Calculated properties

formula & symmetry & case & experiment & functional & remark & result \\
\hline
Mg3Zn5O8 & P3m1 & neutral O vacancy (site 7 of 8), 48-atom cell & - & GGA-PBEsol & - & mean outward displacement of first-shell atoms from the defect site -0.230 angstrom; largest atomic shift in the host crystal 0.329 angstrom \\
α-Ga$_{2}$O$_{3}$(0001) & R-3c & t$_{film}$ = 4.5 Å & Ga2O3 (C2/m): electron affinity = 4 eV & GGA-PBE & - & EA 3.92 eV \\
Al$_{4}$HfZrC$_{5}$ & Cm & Si dopant on an Al site (site 2 of 4), 1 of 12 replaced & - & PET-OMat-S (machine-learned potential) & - & energy of substitution -0.96 eV \\
HfNbCN & P3m1 & neutral N vacancy, 36-atom cell & - & GGA-PBE & - & mean outward displacement of first-shell atoms from the defect site 0.036 angstrom; largest atomic shift in the host crystal 0.102 angstrom \\
ordered Ba$_{0.25}$Sr$_{0.75}$ & Fm-3m & - & - & GGA-PBEsol & - & D(E) averaged from about 0.4 eV below to about 0.4 eV above E$_{F}$ 1.371 states/eV per atom; Voigt–Reuss–Hill shear modulus 6.56 GPa; isotropic Young's modulus in the Voigt–Reuss–Hill (VRH) scheme 16.64 GPa; mixing energy relative to Sr and Ba in the Im-3m structure 3.778 meV atom⁻¹; Hill-averaged Poisson ratio 0.269 \\
K$_{2}$TaNbO$_{6}$ & P4/mmm & - & - & GGA-PBEsol & - & lattice parameter a 3.986 angstrom; lattice parameter c 7.973 angstrom \\
ordered In$_{0.5}$Ga$_{0.5}$Se & Cm & two-dimensional (2D) nanosheet, 2 layers thick & - & PET-MAD-S 1.6+D3(BJ) (machine-learned potential) & - & cleaving energy 0.29 J/m^2 \\
SrTiO$_{3}$ & P4/mbm & - & SrTiO3 (Pm-3m): volume = 11.91 Å³/atom (diffraction) & MACE-MPA-0+D3(BJ) (machine-learned potential) & - & cell volume per atom 12.0 A^3/atom \\
trigonal As1 Cl3 I3 Sb1 & P3 & - & - & PBE+D3(BJ) & - & computed minimum direct band gap 2.465 eV \\
BiSbTe3 & C2/m & sheet, 2 layers & - & r2SCAN+D3(BJ) & - & E$_{vac}$ − E$_{VBM}$ 4.89 eV \\
BiSbSe$_{2}$Te & R3m & two-dimensional (2D) nanosheet, 1 ML & bulk BiSbSe2Te (tetradymite solid solution, R-3m): band gap = 0.3 eV (77 K, scanning tunneling spectroscopy) & PBE+D3(BJ) & - & computed minimum direct band gap 1.227 eV \\
orthorhombic Cd3SSeTe & Imm2, No. 44 & neutral sulfur-on-selenium antisite defect, 30-atom simulation cell & - & HSE06@PBE & doubtful & computed max. energy gap near E$_{F}$ 1.220 eV \\
InGaS$_{3}$(10-10) & R32 & t$_{film}$ = 3.7 Å & - & GGA-PBE & - & surface energy per unit area 0.00 J/m^2 \\
TaNbO$_{5}$(100) & Pmn2$_{1}$ & t$_{film}$ = 3.8 Å & - & revTPSS & doubtful: it includes the strain energy of another functional's geometry & surface energy per unit area 0.51 J/m^2 \\
TiNbAl6 & Cmmm & - & - & GGA-PBEsol & - & D(E) averaged from about 0.4 eV below to about 0.4 eV above E$_{F}$ 0.325 states/eV per atom; mixing enthalpy with respect to I4/mmm NbAl$_{3}$ and I4/mmm TiAl$_{3}$ 1.058 meV atom⁻¹ \\
ordered In$_{0.6}$Ga$_{0.4}$P & I-4m2 & - & - & GGA-PBE & - & electron effective mass 0.06 m₀ \\